First-principles data

Q: What does MACE-MPA-0 (machine-learned potential) give for orthorhombic ZnTi2Si [Pmmm, #47]?
A: The V/N is 14.8 Å^3/atom.

Task: estimate the DFT (LDA) result for trigonal HfSiC2 [P3m1, #156].
Answer: V/N 12.7 Å^3/atom

Q: What does PET-OMAD-S+D3(BJ) (machine-learned potential) give for rock-salt MgS [Fm-3m]?
A: The V/N is 16.7 Å^3/atom.
In experiments on it, the volume is 17.61 Å³/atom (diffraction).

Q: What does PBE+D3(BJ) give for trigonal BiTeI [P3m1, #156]?
A: The V/N is 37.2 Å^3/atom.

Task: estimate the PBEsol+D3(BJ) result for cubic CdLi6Cl8 [Fm-3m, #225].
Answer: V/N 17.2 Å^3/atom

Task: estimate the DFT (r2SCAN) result for zinc-blende CdS [F-43m].
Answer: V/N 25.5 Å^3/atom
As measured, it has a volume of 24.81 Å³/atom (diffraction).

Q: What does DFT (PBEsol) give for Ni?
A: The V/N is 10.4 Å^3/atom.
Experiment gives it a volume of 10.94 Å³/atom (293 K, diffraction).

Q: What does vdW-DF-cx give for Al?
A: The V/N is 16.4 Å^3/atom.
Experiment gives it a volume of 16.41 Å³/atom (diffraction).